First-principles data

We ran GGA-PBEsol on Ba2O6SnZr (space group P4/mmm, #123) ((001) biaxial strain, ε = +1.2%) and found that its strain perpendicular to the (001) plane is -0.639 %.
When Fe3Co3Mg2C2 (space group P4mm) is calculated with GGA-PBEsol, the total magnetic moment per atom is 0.5 μ_B/atom.
When Cs2PbSe3 (space group C2/m, #12) is calculated with GGA-PBEsol, the formation energy per atom is -0.8 eV/atom.
We ran AM05 on Ge3N8Si3 (space group P-6, #174) (-2.25% biaxial (0001) strain at constant perpendicular cell length) and found that its effective mass of electrons is 0.40 m₀.
When Pt3W4 (space group I4mm, #107) is calculated with vdW-DF-cx, the DOS near EF (about ±0.2 eV) is 0.625 states/eV per atom.
We ran GGA-PBE on Fe2GeO4 (space group Fd-3m, #227) and found that its DOS near EF (about ±0.4 eV) is 0.483 states/eV per atom, its spin polarization near EF is -98.65 % and its maximum spin magnetic moment on a single atom is 3.412 μ_B. Experiment gives it an ordered moment of 3 μB (for Fe, give or take 0.1, in a non-coplanar order with six propagation vectors, by neutron diffraction, on a single crystal).
When MoTi2Cr2N5 (space group R3m) is calculated with GGA-PBEsol, the total magnetic moment per atom is 0.4 μ_B/atom.
When AlRhTi2 (space group P4/mmm, #123) is calculated with LDA (remark: doubtful: it includes the strain energy of another functional's geometry), the formation energy per atom is -0.5 eV/atom.
When omeiite (As2Os) (space group Pnnm, #58) is calculated with WC, the calculated lowest direct bandgap is 0.858 eV.
When Ga7P4Sb3 (space group Cm, #8) (Cm chemical order, 57% hetero-pairs) is calculated with GGA-PBE, the formation energy per atom is -0.3 eV/atom.
We ran MACE-MPA-0 (machine-learned potential) on In3O6Sc (space group R32, #155) and found that its transverse elastic wave velocity in the polycrystal is 3.221 km/s and its Debye temperature (elastic) is 457.4 K.
When Cd2Zn (space group I4/mmm) is calculated with PET-OMAD-S (machine-learned potential), the volume per atom is 19 Å3/atom.